| Formula | Symmetry | Case | Method | Result | lab value |
|---|---|---|---|---|---|
| LiAlGeSi6As2 | P3m1 | - | DFT-r2SCAN | volume per atom 21 Å^3/atom | - |
| Hf1 N2 Y1 | R3̄m | pair: Hf Y | a learned potential | energy cost of the most favorable two-atom site exchange from a machine learning interatomic potential, in cells relaxed by that potential and not by DFT 0.58 eV; E(lowest other ordering) − E(crystal) from an ML potential (ML-relaxed cells without DFT relaxation, smallest cells only unless clearly negative in another) 32 meV atom⁻¹ | - |
| (022̄1)-oriented Os3 Pt1 Sb12 Yb1 surface | R3̄ | - | DFT-r2SCAN | γ_surf 0.9 J/m2 | - |
| N1 O1 Ta1 | P2₁/c | - | a learned potential, at 300 K with vibrations, on a structure that the potential relaxed and DFT didn't | mean atomic volume at T = 300 K from a machine-learned force field with lattice vibrations 10.65 Å^3/atom | N1 O1 Ta1 (C2/m): volume = 13.51 Å³/atom (diffraction) |
| (010)-oriented Ag2 Ca2 La2 S3 Se3 surface | Pmn2₁ | - | DFT-r2SCAN | γ_surf 0.7 J/m2 | - |
| Be1 N6 Si3 Zn2 | Pna2₁ | - | DFT-HSE06 | calculated smallest direct gap 5.65 eV; mass per unit volume 4.42 g/cc; energy relative to competing phases 37 meV atom⁻¹ | - |
| As1 Ge1 Zr1 | P4/nmm | - | DFT-r2SCAN | G-modulus 66 GPa; Young's modulus 166 GPa | - |
| O1 Rh1 Y3 | Pnma | - | phonons alone in PBEsol, at 300 K | electron mean free path at 300 K 2.0 nm | - |
| WMn3B4 | Pm | - | DFT-r2SCAN | calculated bandgap 0.0 eV | - |
| Ag1 As4 Ga1 Si2 | I4̄ | - | DFT-r2SCAN | formation energy from the elements -0.1 eV per atom | - |
| In1 Na1 Te4 Zn2 | Pmn2₁ | wavelength: 470, thickness: 400, diameter: 20, bias: 0.8, gap: HSE06, bands: semilocal | AMSET (on r2SCAN's bands) | electron drift mobility in the photodiode 261.3 cm2/V·s; mobility μp of holes in the photodiode material 23.9 cm2/V·s | - |
| La1 O12 Ta3 Y2 | C2/c | - | DFT-HSE06 | calculated band gap with SOC 5.72 eV | - |
| Al5 Cs1 Mg5 Te14 Zn1 | P1 | - | DFT-r2SCAN | energy relative to competing phases -2 meV atom⁻¹ | - |
| NaMg2Bi2 | C2/m | - | DFT (LDA) | formation energy from the elements -0.3 eV per atom | - |
| (112)-oriented Ba1 Ca1 Sn6 surface | P4/mmm | - | DFT-r2SCAN | γ_surf 0.3 J/m2 | - |
| Al4 Ir3 Os1 | R3̄m | - | DFT-r2SCAN | formation energy from the elements -1.0 eV per atom | - |
| B2 Hf1 O5 | I4/mcm | - | DFT-r2SCAN | calculated smallest direct gap 5.34 eV | - |
| SiO2 | Fdd2 | - | DFT-HSE06 | calculated bandgap 7.6 eV | SiO2 (α-quartz, P3121): band gap = 8.9 eV |
| F4 In3 Se2 | Cmce | - | a learned potential, on a structure that the potential relaxed and DFT didn't | volume after relaxation with a machine-learning interatomic potential instead of DFT 19.65 Å^3/atom; MLFF formation energy E_form of the MLFF-optimised structure without DFT re-optimisation -1.796 eV per atom; MLIP energy above competing phases (MLIP-relaxed structure, no DFT relaxation) 100 meV atom⁻¹ | - |
| Be2 C1 Ge1 N4 | I4̄ | - | DFT-r2SCAN | G-modulus 205 GPa; Young's modulus 486 GPa | - |
| (100)-oriented Bi2 Rh2 Sr1 surface | P4/nmm | - | DFT-r2SCAN | γ_surf 0.6 J/m2 | - |
| B21O24N5 | P312 | - | DFT-HSE06 | volume per atom 26 Å^3/atom | - |
| Be3 O4 Zn1 | I4̄2m | - | DFT-r2SCAN | bulk modulus B0 202 GPa | - |
| Fe1 O12 Ti4 Zn3 | R3 | - | r2SCAN, an upper bound | polar well depth 59.8 meV atom⁻¹; polarisation switching energy barrier Eb 360.0 meV atom⁻¹ | - |
| In4SeS3 | Pm | - | r2SCAN+rVV10 | bulk modulus B0 34 GPa | - |
| F3 N1 | I4̄3m | - | r2SCAN+rVV10 | volume per atom 14 Å^3/atom | - |
| Be2InGa3Sn2As8 | P-4 | - | DFT-r2SCAN | formation energy from the elements -0.3 eV per atom | - |
| Cs1 Mo2 O6 | R3m | non-spin-polarized | r2SCAN+rVV10 | formation energy from the elements -2.2 eV per atom | - |
| O3 Pd1 Zn1 | R3̄ | - | r2SCAN+rVV10 | bulk modulus B0 191 GPa | - |
| Cs8NaYZr3As8 | P222 | - | an independent-particle absorption spectrum (r2SCAN, shifted to HSE06's gap) | calculated absorption onset relative to the band gap 0.04 eV | - |
| (101̄1)-oriented Co4 Ge3 Sb6 Se3 surface | R3̄ | non-spin-polarized | DFT-r2SCAN | γ_surf 0.8 J/m2 | - |
| Na1 O8 W3 | Pmma | - | DFT-r2SCAN | polarization contrast in reflectance at 633 nm 54 points; avg. imaginary dielectric constant from band-to-band transitions (800–2500 nm) 12.0; ⟨σ_abs⟩/V over the 700–1350 nm band for a small sphere in H₂O 10.1 μm² per μm³; ⟨σ_abs⟩/V over the 400–700 nm band for a small sphere in H₂O 45.0 μm² per μm³ | - |